DFT results

Calculations on KLaSi2O6 (Fm-3m) with r2SCAN+D3(BJ) (remark: without LO-TO splitting) yield a highest optical phonon frequency at Γ of 833 1/cm.
Experimentally, La2O3 (C-form, Ia-3) has an optical gap of 5.6 eV (film, onset of strong absorption, UV absorption edge). With HSE06, we obtain for A-La2O3 a calculated minimum direct energy gap of 5.447 eV.
Calculations on PdPt3Te4 (C2/m) with PBEsol yield a longitudinal sound speed in the polycrystalline material of 3.677 km/s, a polycrystalline transverse sound velocity of 1.312 km/s and a ΘD (elastic) of 160.1 K.
Calculations on cubic Ti3InN (Pm-3m) with vdW-DF3-opt1 (remark: without LO-TO splitting) yield a highest optical phonon frequency at Γ of 603 1/cm.
In the lab, Zr2Al (phase not stated) shows a resistivity of 80 μΩ cm (293 K). Calculations on tetragonal Zr2Al (I4/mcm) with r²SCAN yield an electron-phonon resistivity at 300 K of 43.2 micro-ohm cm.
Calculations on trigonal BaCa2SrNb2O9 (P-3m1) with r²SCAN yield a theoretical density of 4.473 g/cm^3, an average nearest-neighbor distance of 2.101 Å, a lattice constant a of 5.794 Å, a c-axis lattice parameter of 8.108 Å, an average distance between Ba and its 9 nearest neighbours of 2.874 Å and an average distance between Ca and its 9 nearest neighbours of 2.766 Å.
With PBEsol, we obtain for monoclinic Cu2ZnGeTe3S (Cm) (+2.4% uniaxial strain along [010]) (remark: without LO-TO splitting) a highest optical phonon frequency at Γ of 301 1/cm.
In experiments on unstrained AlN (P63mc), the density is 3.255 g/cm³ (ceramic, 98-99.8% purity). Calculations on AlN (F-43m) (+3% biaxial strain in the (001) plane) with r²SCAN yield a theoretical density of 3.190 g/cm^3, an average nearest-neighbor distance of 1.908 Å, a shortest Al–neighbor distance in the first coordination shell of 1.908 Å, a largest Al–ligand distance in the first coordination shell of 1.908 Å and a strain component in the direction normal to (001) of -3.413 %.
With PBEsol, we obtain for orthorhombic Al5Sb3Se3 (Pmm2) a min. optical phonon freq. at Γ (imag. as negative) of 40.46 1/cm.
Experimentally, unstrained BP (zinc blende, F-43m) has a highest zone-centre phonon of 794 cm⁻¹ (300 K, Raman scattering). Calculations on zinc-blende BP (-1.6% uniaxial strain along [001]) with r²SCAN (remark: without LO-TO splitting) yield a highest optical phonon frequency at Γ of 828 1/cm.
Calculations on trigonal Li2PbF6 (P-31m) with revTPSS yield an electron effective mass of 0.83 m_e.
With HSE06+D3, we obtain for triclinic GaCl3 (P-1) a min. optical phonon freq. at Γ (imag. as negative) of 31.36 1/cm.
Calculations on triclinic Cu3V2O8 (P-1) with HSE06 yield a heat of formation of -1.65 eV/atom.
With r2SCAN+D3(BJ), we obtain for trigonal ZrTiC2 (P-3m1) a DOS near EF (about ±0.2 eV) of 0.145 states/eV per atom.
With LDA, we obtain for orthorhombic CsKS2 (Imm2) (remark: doubtful: it includes the strain energy of another functional's geometry) a heat of formation of -1.02 eV/atom.
With PBEsol, we obtain for tetragonal Sr2CdO3 (I4/mmm) a bulk elastic modulus of 99 GPa.
With PET-MAD-S 1.6 (machine-learned potential), we obtain for zinc-blende MgTe a direction-averaged lattice contribution to the thermal conductivity at 300 K of 17.11 W/(m K) and a direction-averaged lattice contribution to the thermal conductivity at 300 K with every element isotopically pure of 17.98 W/(m K).
With PET-OMat-S (machine-learned potential), we obtain for orthorhombic LiMgTlO3 (Imm2) a bulk elastic modulus of 96 GPa.
With r2SCAN+rVV10+SOC, we obtain for AuRhIn2 (P4/mmm) a calculated Eg of 0.00 eV.
Measurements on CuInS2 (I-42d) find a volume of 21.22 Å³/atom (diffraction). Calculations on CuAu-type CuInS2 with PBEsol yield a mean atomic volume of 20.8 Å^3/atom.
With PET-OMAD-S (machine-learned potential), we obtain for rhombohedral In4GaAs3Sb2 (R3m) (+1.5% biaxial strain in the (11-20) plane) a strain energy of 3.783 meV atom⁻¹ and an avg. in-plane stress (+ = tension) of 1.344 GPa.
Calculations on rhombohedral InGaAs2 (R3m) with HSE06 yield a mean atomic volume of 25.7 Å^3/atom.
Calculations on rhombohedral Ge2BiNbO6 (R3) with r2SCAN+rVV10 yield a min. optical phonon freq. at Γ (imag. as negative) of 32.18 1/cm.
Calculations on rhombohedral Ta2C (R-3m) (on the lattice of Zr2C) with r²SCAN yield an average nearest-neighbor distance of 2.260 Å and a ⟨dNN⟩ (Ta site, 3-fold coordination) of 2.260 Å.